crystal & symmetry & case & method & remark & theoretical E$_{g}$^dir [eV] & lab value \\
\hline
InAlN$_{2}$ & P3m1 & (11-20) face, 6.6 Å thick film & HSE06@PBE & - & 2.175 & Al0.5In0.5N (alloy, wurtzite, P63mc): optical gap 2.56 eV (film, sputtered on sapphire, degenerate n-type 10^20-10^21 cm-3, Burstein-Moss shifted) \\
4H-ZnS & - & - & GGA-PBE & - & 2.045 & band gap 3.85 eV (4H) \\
WMoSe$_{4}$ & Pmma & - & HSE06@PBE & - & 1.472 & WMoSe4 (alloy, P63/mmc): smallest direct gap 1.6 eV (80 K, reflectance) \\
Zn$_{4}$S$_{3}$Se & Cm & (010) face, 7.7 Å thick film & DFT-LDA & - & 2.484 & - \\
Ga$_{2}$AlAs$_{3}$ & P3m1 & (11-20) face, 10.1 Å thick film & HSE & - & 1.778 & - \\
NaBiO$_{2}$ & P2$_{1}$/m & (001) face, 6.5 Å thick film & r²SCAN & doubtful: the cells may differ in a second way, such as a distortion that only some of them made, so their differences needn't come from the stated change & 2.877 & - \\
TlBiSeTe & R3m & (11-20) surface, 4.4 Å film & HSE06@PBE & - & 1.828 & - \\
GeSi3O8 & Cmmm & - & HSE06@PBE & - & 5.553 & - \\
LiGaSe$_{2}$ & R3m & (11-20) face, 4.1 Å thick film & GGA-PBE & - & 2.615 & bulk LiGaSe2 (Pna21): band gap 3.13 eV (295 K, optical transmittance) \\
Zr$_{2}$SnPtS$_{8}$ & C2/m & - & HSE & - & 1.593 & - \\
zircon-type YVO$_{4}$ & - & (110) face, 7.5 Å thick film & HSE & - & 4.245 & bulk YVO4 (I41/amd): band gap 3.7 eV (phosphor host, Eu activated) \\
SnCdSSe & R3m & sheet, 1-layer-thick film & HSE06@PBE & - & 1.823 & - \\
SnSb$_{2}$Te$_{4}$ & R-3m & sheet, 2L & HSE & - & 0.587 & - \\
Sn$_{2}$GeSe$_{6}$ & P-31m & sheet, 1-layer-thick film & GGA-PBE & - & 0.841 & - \\
Si & - & (110) face, 9.6 Å slab, dangling bonds saturated with H & HSE06@PBE & - & 1.681 & bulk Si (Fd-3m): smallest direct gap 3.48 eV \\
alpha-quartz SiO2 & P3121 & - & PBEsol+D3(BJ) & - & 5.788 & SiO2 (P42/mnm): optical gap 8.75 eV (single crystal, 290 K, optical absorption threshold) \\
Ge & - & (110) face, 10.2 Å slab, dangling bonds saturated with H & r²SCAN & - & 1.336 & - \\
Si$_{2}$P$_{2}$S & Cmc2$_{1}$ & (010) face, 9.4 Å thick film & GGA-PBEsol & - & 1.261 & - \\
rhombohedral perovskite LaAlO$_{3}$ & - & (11-20) face, 10.7 Å thick film & r2SCAN+D4 & - & 4.280 & bulk LaAlO3 (R-3c): band gap 5.6 eV (single crystal, optical measurement) \\
CdZnO$_{2}$ & R3m & (11-20) face, 3.4 Å thick film & PBEsol+D3 & - & 1.928 & - \\
hydrophilite (CaCl$_{2}$) & - & (010) face, 6.5 Å thick film & HSE06@PBE & - & 6.744 & bulk CaCl2 (Pnnm): band gap 10.5 eV (single crystal, XPS and quantum yield) \\
SnGeO$_{4}$ & Pmn2$_{1}$ & (100) face, 7.7 Å thick film & HSE06@PBE & - & 1.921 & - \\
Si2N2O & Cmc21 & - & HSE06@PBE & - & 6.584 & - \\
SiGe & Pmm2 & (010) face, 5.9 Å slab, dangling bonds saturated with H & GGA-PBE & - & 1.560 & - \\
In$_{6}$AsP$_{2}$Sb$_{3}$ & P31m & (10-10) face, 20.1 Å thick film & GGA-PBE & doubtful: the gap is so narrow that the bands may be crossed or inverted & 0.185 & - \\
Sn3SSe5 & P31m & - & PBE0@PBE & - & 2.422 & Sn3SSe5 (alloy, P-3m1): optical gap 1.41 eV (300 K, piezoreflectance) \\
Cs$_{2}$AuCuO$_{2}$ & C2/m & (010) face, 5.8 Å thick film & r2SCANh & - & 1.800 & - \\
2H-WTe$_{2}$ & P6$_{3}$/mmc & sheet, 3L & HSE06@PBE & - & 1.579 & - \\
ilmenite-type MgSnO3 & R-3 & (11-20) surface, 5.3 Å film & HSE & - & 3.597 & - \\
CaSO$_{4}$ & F-43m & (110) face, 9.0 Å thick film & GGA-PBEsol & - & 4.212 & - \\
SnGe$_{2}$SeTe$_{2}$ & P3m1 & (11-20) face, 6.3 Å thick film & PBE0@PBE & - & 1.597 & - \\
BN & P-6m2 & sheet, 4L & HSE & - & 5.815 & BN (hexagonal (h-BN), P63/mmc): smallest direct gap 6.4 eV (film, 300 K, photocurrent spectroscopy) \\